Simulation summary

[r²SCAN+U] orthorhombic CaNi₂(VO)₂(PO₄)₄ [Pmc2₁]: magnetic moment = 0.1 Bohr magnetons per atom
[r²SCAN+rVV10] monoclinic Eu(NH₃)₂Br₂ [C2/m]: magnetic moment = 0.6 Bohr magnetons per atom
[r²SCAN+rVV10] monoclinic KCrP₂Se₂S₅ [C2]: magnetic moment = 0.0 Bohr magnetons per atom
[r²SCAN+U+rVV10] triclinic Na₂LiMnBr₆ [P1]: magnetic moment = 0.4 Bohr magnetons per atom
[DFT-r2SCAN] Na3Cr3SnSe8 [R-3m]: magnetic moment = 0.6 Bohr magnetons per atom
[DFT-r2SCAN] tetragonal V₅RhIr₄ [P4/mmm]: magnetic moment = 0.3 Bohr magnetons per atom
[r²SCAN+U] orthorhombic Mn₂OF₃ [Cmcm]: magnetic moment = 0.0 Bohr magnetons per atom
[DFT-r2SCAN] V3CrMn4 [P4/mmm]: magnetic moment = 0.2 Bohr magnetons per atom
[DFT-r2SCAN] orthorhombic Zr₂Mn₃Ru [Cmcm]: magnetic moment = 0.0 Bohr magnetons per atom
[DFT-r2SCAN] cubic La₂₁Fe₈Sn₇C₁₂ [Fm3̄m]: magnetic moment = 0.0 Bohr magnetons per atom
[DFT-r2SCAN] rhombohedral Ba₆RhPd₂Ag [R3]: magnetic moment = 0.0 Bohr magnetons per atom
[r²SCAN+U] rhombohedral SrBiFeTiO₆ [R3]: magnetic moment = 0.0 Bohr magnetons per atom
[r²SCAN+rVV10] monoclinic Rb₂KPuBr₆ [P2₁/c]: magnetic moment = 0.5 Bohr magnetons per atom
[DFT-r2SCAN] cubic Zr₃Zn₃O [Fd3̄m]: magnetic moment = 0.0 Bohr magnetons per atom
[DFT-r2SCAN] cubic V₂RuGa [F4̄3m]: magnetic moment = 0.7 Bohr magnetons per atom
[r²SCAN+U] orthorhombic MgMo₂O₅ [Cmcm]: magnetic moment = 0.0 Bohr magnetons per atom
[DFT-r2SCAN] trigonal CaBiRhO₆ [P3̄1c]: magnetic moment = 0.0 Bohr magnetons per atom
[DFT-r2SCAN] TiZnBi [I4/mmm]: magnetic moment = 0.1 Bohr magnetons per atom
[r²SCAN+rVV10] rhombohedral Rb₄Pu₃HfSe₈ [R3̄m]: magnetic moment = 1.0 Bohr magnetons per atom
[r²SCAN+U] monoclinic KNpO₂(NO₃)₃ [C2/c]: magnetic moment = 0.1 Bohr magnetons per atom
[r²SCAN+rVV10] KLiPu2Te4 [Cmcm]: magnetic moment = 0.0 Bohr magnetons per atom
[DFT-r2SCAN] EuRh2Si2 [I4/mmm]: magnetic moment = 0.0 Bohr magnetons per atom; vs experimental value: saturation moment per atom 1.4 μB (tetragonal, single crystal, in a saturating field, SQUID magnetisation)
[r²SCAN+rVV10] triclinic C₂₄H₁₈CuN₂O₈ [P1̄]: magnetic moment = 0.0 Bohr magnetons per atom
[DFT-r2SCAN] orthorhombic ZrFeGe₃ [Pbcm]: magnetic moment = 0.0 Bohr magnetons per atom